Computed values

* bcc Co: DFT-PBE density 8.849 g/cm³, mean distance to the nearest neighbour 2.431 Å, lattice constant a 2.807 Å, mean distance from the Co site to its 8 nearest neighbours 2.431 Å; vs experimental value: a = 2.82 Å (bcc); Co (α, hexagonal, P63/mmc): density 8.9 g/cm³
* SnTlZn2Ti12 (No. 187): DFT-PBE density of states within about 0.4 eV of the Fermi level 1.149 states/eV per atom
* PtCu4Co3 (No. 156): SevenNet-0 (machine-learned potential) elastic constant C44 30.84 GPa
* trigonal Te (P3221): DFT (r2SCAN) volume 36.1 Å³/atom; vs experimental value: volume 33.99 Å³/atom (diffraction)